formula	space group	case	method	bulk modulus [GPa]	observed
α-Tl	-	-	DFT-PBE	27	bulk modulus = 35.9 GPa (300 K)
rock salt TaC	-	-	rVV10	314	bulk modulus = 330 GPa
CoPdO2 delafossite	-	-	PBE0	234	bulk modulus = 224 GPa (delafossite, 3rd-order Birch-Murnaghan fit, high-pressure XRD)
YAl2	Fd-3m	-	BEEF-vdW	83	bulk modulus = 80 GPa
corundum-type Ti2O3	R-3c	-	BEEF-vdW	206	bulk modulus = 206.44 GPa (α-Al2O3 type, 296 K, isothermal, Hill average of single-crystal constants, ultrasonic pulse)
NdPO4	P2_1/c	-	AM05	117	bulk modulus = 127 GPa (polycrystal)
sillenite-type Bi12TiO20	-	-	DFT-HSE06	56	-
CeNiC2	Amm2	-	DFT-PBE	140	-
Ta2AlC MAX phase	P6_3/mmc	-	RPBE	188	bulk modulus = 251 GPa (by compression in a diamond-anvil cell)
wolframite-type InTaO4	-	-	PBE0	193	bulk modulus = 179 GPa (wolframite)
Bi2Ge3O9	P6_3/m	-	MS2	48	-
scheelite-type BaWO4	I41/a	-	DFT-HSE06	59	bulk modulus = 57 GPa
rhombohedral Bi2Te3	R-3m	-	rev-vdW-DF2	29	bulk modulus = 37.4 GPa (at room temperature)
A15 Nb3Sn	Pm-3n	-	PBE0	179	bulk modulus = 160 GPa (300 K)
C15 ZrMo2	Fd-3m	on the r2SCAN structure	RPA	195	bulk modulus = 200.4 GPa (C15 Laves, polycrystal, sample with 5% Mo, corrected for porosity, ultrasonic pulse-echo)
half-Heusler ErPdBi	-	-	optB88-vdW	85	-
Mn5Si3O12 garnet	-	-	DFT-r2SCAN	153	bulk modulus = 151.6 GPa (garnet (blythite), isothermal, high-pressure X-ray diffraction)
L12 ScAl3	Pm-3m	-	MS2	92	bulk modulus = 99 GPa (L1_2, 298 K)
orthorhombic FeSe2	-	-	DFT-r2SCAN	125	bulk modulus = 114.1 GPa (marcasite-type orthorhombic, single crystal, 300 K, single-crystal X-ray microdiffraction in diamond anvil cell)
wurtzite CdS	P6_3mc	-	MS2	60	bulk modulus = 62 GPa
Al	Fm-3m	-	AM05	87	bulk modulus = 70 GPa (typical value)
Ti3SiC2	P63/mmc	-	BEEF-vdW	186	bulk modulus = 206 GPa (diamond-anvil cell XRD)
La2Zr2O7	Fd-3m	-	DFT-PBEsol	169	bulk modulus = 171 GPa (pyrochlore, 298 K, value for fully dense material, ultrasonic pulse-echo)
cubic perovskite BaTiO3	-	-	optB88-vdW	172	bulk modulus = 200 GPa (cubic perovskite)